{"formula": "Pr3Si2", "sg": "#127", "case": "(110) face", "xc": "DFT (r2SCAN)", "work function Φ [eV]": 2.6}
{"formula": "BaNi2(AsO4)2", "sg": "#148", "case": "(0001) face", "xc": "HSE06, as a correction to r2SCAN+U+rVV10", "ionization energy (HSE06) [eV]": 5.92, "HSE06 electron affinity of the most stable surface [eV]": 1.01}
{"formula": "Cu2ZnSnTe2Se2", "sg": "#5", "xc": "hybrid DFT (HSE06)", "N_v*K* for holes (HSE06)": 0.9, "hole mass m_h along the lowest-mass direction with the HSE06 hybrid functional [mₑ]": 0.40, "largest eigenvalue of the HSE06 hole effective mass tensor [mₑ]": 0.81, "min[E_VB1(k) − E_VB2(k)] for the top two valence bands near the VBM (HSE06) [eV]": 0.05, "assured HSE06 complexity factor for holes": 0.9, "assured DOS mass m_d* for holes from HSE06 [mₑ]": 0.52}
{"formula": "spinel zinc gallate", "sg": "#227", "case": "start: r²SCAN", "xc": "G0W0 from r2SCAN", "minimum direct gap from r²SCAN-based G₀W₀ [eV]": 5.23, "minimum direct gap minus fundamental gap from G0W0 on top of r2SCAN [eV]": 0.25}
{"formula": "CsCl-type CaPd", "sg": "#221", "case": "(221) face", "xc": "DFT (r2SCAN)", "work function Φ [eV]": 3.0}
{"formula": "CuNbO3F", "sg": "#2", "observed": "volume = 12.44 Å³/atom (diffraction)", "xc": "r2SCAN+rVV10", "cell volume per atom [Å³ per atom]": 11}
{"formula": "Ca3MgSe4", "sg": "#123", "xc": "hybrid DFT (HSE06)", "calculated E_g [eV]": 3.0}
{"formula": "NaTa3O8", "sg": "#72", "xc": "DFT (r2SCAN)", "remark": "no self-trapped carrier was found", "self-trapping energy E_ST for electrons [eV]": 0.00}
{"formula": "LuBi2O4Br", "sg": "P4/mmm", "xc": "DFT (r2SCAN)", "self-trapped hole level depth [eV]": 0.62, "self-trapped hole (STH) binding energy [eV]": 0.036}
{"formula": "HfGe2O6", "sg": "#15", "xc": "HSE06 with spin-orbit coupling where it matters, at 300 K", "density of states effective mass for electrons m_de with the HSE06 hybrid functional [mₑ]": 0.55}
{"formula": "Mg2HfIn3", "sg": "#65", "case": "(010) face", "xc": "BEEF-vdW, on RPBE's structures", "H adsorption energy (BEEF-vdW) [eV]": 0.06}
{"formula": "MgZn2Te3", "sg": "Cc", "xc": "DFT (r2SCAN)", "cell volume per atom [Å³ per atom]": 30}
{"formula": "Fe5(PO4)4", "sg": "P-1", "xc": "DFT (r2SCAN)", "largest atom-resolved magnetic moment [μ_B]": 3.65, "saturation magnetic polarisation J_s [T]": 0.00, "E(lowest non-FM order) − E(FM) [meV per magnetic atom]": -11}
{"formula": "YRu2SiC", "sg": "#63", "xc": "r2SCAN+rVV10", "bulk modulus B [GPa]": 200}
{"formula": "Zr5TiN6", "sg": "#12", "case": "manganese dissolved at low concentration", "xc": "DFT (r2SCAN)", "solution energy of Mn [eV]": -0.60, "Mn solution enthalpy at saturation [eV]": -0.29, "volume change per Mn solute atom [Å³]": 2.5}
{"formula": "HfWO4", "sg": "#2", "case": "(1-11) face", "xc": "DFT (r2SCAN)", "ionization energy [eV]": 4.7}
{"formula": "CdHCl3", "sg": "P21/m", "xc": "a hybrid's calculation of manganese's light (HSE06 ΔSCF on r2SCAN+U's structure, scaled to measurement)", "emission energy E_em of Mn²⁺ [eV]": 1.772}
{"formula": "Zr2CoNi6", "sg": "#12", "case": "double counting: fixed, kelvin: 600", "xc": "r2SCAN+DMFT at 600 K with a fixed double counting, paramagnetic", "paramagnetic DMFT band gap [eV]": 0.0, "mass renormalisation factor within DMFT": 1.39}
{"formula": "La3TiO", "sg": "#221", "case": "(100) face", "xc": "DFT (PBEsol)", "specific surface energy [J/m2]": 0.9}
{"formula": "ZrNbC2", "sg": "#166", "case": "S in an interstitial position", "xc": "DFT (r2SCAN)", "change in the cell's net magnetic moment due to a single sulfur interstitial [μ_B]": 0.00}
{"formula": "CuSb", "sg": "#51", "xc": "r2SCAN+rVV10", "net magnetic moment μ [μ_B/atom]": 0.0}
{"formula": "Ag2CdGeTe2Se2", "sg": "#5", "case": "(10-1) face", "xc": "DFT (r2SCAN)", "specific surface energy [J/m2]": 0.3}
{"formula": "Li5GaGe2O8", "sg": "#9", "case": "elements: metals", "xc": "hybrid DFT (HSE06)", "ΔE for the lowest-energy site swap of two unlike atoms [eV]": 0.94}
{"formula": "Na2SiO3", "sg": "Cmc21", "xc": "r2SCAN+rVV10", "calculated E_g [eV]": 4.6}
{"formula": "wurtzite-derived Mg2PN3", "case": "C at the P position", "xc": "r2SCAN, against HSE06's band edges", "acceptor ionization energy [eV]": 1.48, "energy separation between the deepest defect level and the nearest band edge [eV]": 1.48}
{"formula": "CdInGaO4", "sg": "#63", "xc": "hybrid DFT (HSE06)", "calculated minimum vertical gap between the valence and conduction bands [eV]": 2.40, "calculated band gap with SOC [eV]": 2.34}
{"formula": "RbIn11(PF6)12", "sg": "#164", "xc": "DFT (r2SCAN)", "volumetric mass density [g cm⁻³]": 3.56, "formation energy with respect to competing phases [meV per atom]": 31, "crystal binding energy relative to isolated atoms [eV/atom]": 4.02}
{"formula": "breyite (calcium metasilicate)", "observed": "formation enthalpy = -1583 kJ/mol, or -3.281 eV/atom (β, wollastonite, triclinic, 298 K)", "xc": "hybrid DFT (HSE06)", "formation energy [eV/atom]": -3.1}
{"formula": "CsCl-type LiPd", "xc": "DFT (r2SCAN)", "elastic shear modulus [GPa]": 32.2, "Young's modulus E [GPa]": 85.4}
{"formula": "NaAgGa2O4", "sg": "I-4", "xc": "DFT (r2SCAN)", "bulk modulus B [GPa]": 96}
{"formula": "Mg8PdPt2", "sg": "#71", "case": "(013) face", "xc": "DFT (r2SCAN)", "specific surface energy [J/m2]": 1.0}
{"formula": "Mg3BeSe4", "sg": "I-42m", "xc": "hybrid DFT (HSE06)", "calculated minimum vertical gap between the valence and conduction bands [eV]": 3.79, "calculated band gap with SOC [eV]": 3.65}